Computed values

- NaCl-type ZrB: PET-OMAD-S (machine-learned potential) atomic volume 14.4 Å3/atom
- tetragonal GaAl2P3 (space group I-4m2, No. 119): PBEsol atomic volume 20.4 Å3/atom
- tetragonal NaZnAs (space group P4/nmm, No. 129): PBEsol atomic volume 20.0 Å3/atom
- rhombohedral GeTe: r2SCAN atomic volume 27.9 Å3/atom; vs lab value: GeTe (Fm-3m): volume 27.27 Å³/atom (diffraction)